{"formula": "Co13Pt3", "sg": "Imm2", "xc": "r²SCAN", "bulk modulus [GPa]": 220}
{"formula": "LiFeP2O7", "sg": "P-1", "experiment": "LiFeP2O7 (P21): ordered moment = 4.6 μB (for Fe, at 1.5 K)", "xc": "r²SCAN", "maximum magnetic moment on an individual atom [μB]": 3.75, "μ_0M_s [T]": 0.00, "FM stabilisation energy against the most favourable competing order [meV per magnetic atom]": -19}
{"formula": "Tb2Er2Fe2NiCuC4(001) surface", "sg": "P-4m2", "xc": "r²SCAN", "E_vac − EF [eV]": 1.9}
{"formula": "cobalt scandium zirconium oxide CoScZrO5", "sg": "P21/c", "xc": "r²SCAN+U", "calculated bandgap [eV]": 3.0}
{"formula": "diamond-cubic Ge", "xc": "r²SCAN", "ΔEf [eV/atom]": 0.0}
{"formula": "Zr2Co3Al intermetallic", "sg": "R-3m", "case": "nonmagnetic calculation", "xc": "r²SCAN", "average volume per atom [Å³ per atom]": 14}
{"formula": "zinc gallium germanide Zn2Ga3Ge5", "sg": "P-3m1", "xc": "GGA-PBEsol", "ΔEf [eV/atom]": 0.0}
{"formula": "calcium palladium titanium oxide CaPd3Ti4O12", "sg": "Im-3", "case": "(100) facet", "xc": "r²SCAN", "surface energy [J m-2]": 2.3}
{"formula": "BN", "sg": "P63mc", "experiment": "BN (hexagonal (layered), P63/mmc): smallest direct gap = 6.42 eV (film, 300 K, photocurrent excitation spectroscopy); BN (phase not stated): density = 2.27 g/cm³ (ceramic)", "xc": "HSE06+D3", "calculated minimum direct band gap [eV]": 9.36, "density [g/cm^3]": 3.58, "energy relative to competing phases [meV atom⁻¹]": 14}
{"formula": "BiS2", "sg": "C2/m", "xc": "G0W0 from r²SCAN (with r²SCAN's spin-orbit coupling added)", "calculated direct bandgap Eg,dir (G0W0 with SOC) [eV]": 1.34, "calculated G₀W₀+SOC gap difference Eg(direct) − Eg(fundamental) [eV]": 0.07}
{"formula": "CaBi2TeSe3", "sg": "Pnma", "xc": "r²SCAN", "density [g/cm^3]": 6.44, "energy relative to competing phases [meV atom⁻¹]": 96, "cohesive energy (E_coh) [eV/atom]": 3.20}
{"formula": "tin sulfide Sn3S5", "sg": "P-1", "xc": "r²SCAN+rVV10", "ΔEf [eV/atom]": -0.5}
{"formula": "NbO(PO4)", "sg": "P4/n", "xc": "r²SCAN", "net magnetization [μB per atom]": 0.0}
{"formula": "Fe2OCl4", "sg": "P21/m", "xc": "r²SCAN+U+rVV10", "ΔEf [eV/atom]": -1.1}
{"formula": "platinum indium germanide Pt2InGe", "sg": "Pmn21", "xc": "r²SCAN", "ΔEf [eV/atom]": -0.5}
{"formula": "CoNi2Zn intermetallic", "sg": "Fm-3m", "xc": "r²SCAN", "remark": "the magnetic order is undecided", "net magnetization [μB per atom]": 0.6}
{"formula": "NaCaCrVO4", "sg": "P2/m", "xc": "HSE", "calculated minimum direct band gap [eV]": 2.36}
{"formula": "NbOF", "sg": "P2/m", "xc": "HSE", "average volume per atom [Å³ per atom]": 15}
{"formula": "Co3Ni4Pd intermetallic", "sg": "R-3m", "case": "(11-20) facet", "xc": "r²SCAN", "E_vac − EF [eV]": 4.5}
{"formula": "Ba3Cu2Ga intermetallic", "sg": "Cmcm", "xc": "r²SCAN", "remark": "the magnetic order is undecided", "maximum magnetic moment on an individual atom [μB]": 0.05, "μ_0M_s [T]": 0.01, "absolute DOS spin polarization at EF [%]": 6}
{"formula": "HfMoO4", "sg": "P21/c", "xc": "r²SCAN+U", "average volume per atom [Å³ per atom]": 12}
{"formula": "ScAlCO", "sg": "R-3m", "experiment": "volume = 11.55 Å³/atom (293 K, diffraction)", "xc": "r²SCAN+rVV10", "average volume per atom [Å³ per atom]": 12}
{"formula": "zinc-blende PdC", "xc": "r²SCAN+rVV10", "average volume per atom [Å³ per atom]": 13}
{"formula": "Ba3Zn3Bi4", "sg": "I-43d", "xc": "r²SCAN", "density [g/cm^3]": 7.69, "energy relative to competing phases [meV atom⁻¹]": 47, "cohesive energy (E_coh) [eV/atom]": 2.64}
{"formula": "tantalum oxide TaO2", "sg": "P21/c", "xc": "r²SCAN+rVV10", "bulk modulus [GPa]": 258}
{"formula": "scandium ruthenium germanide ScRu2Ge", "sg": "Fm-3m", "xc": "r²SCAN", "calculated bandgap [eV]": 0.0}
{"formula": "TaNb3Mn8AlSn3", "sg": "Pm-3m", "xc": "r²SCAN", "average volume per atom [Å³ per atom]": 16}
{"formula": "bismuth nickel oxide Bi12NiO20", "sg": "I23", "xc": "HSE", "remark": "the magnetic order is undecided", "net magnetization [μB per atom]": 0.1}
{"formula": "lanthanum manganese rhodium oxide LaMnRhO4", "sg": "P4/nmm", "xc": "r²SCAN+U", "calculated bandgap [eV]": 0.0}
{"formula": "CaCdAlAsS2", "sg": "R3m", "xc": "r²SCAN+rVV10", "calculated bandgap [eV]": 1.7}
{"formula": "cobalt iron selenide CoFeSe3", "sg": "Pmn21", "xc": "r²SCAN+rVV10", "average volume per atom [Å³ per atom]": 18}
{"formula": "BaGa2TiO6", "sg": "P21/c", "xc": "r²SCAN", "net magnetization [μB per atom]": 0.0}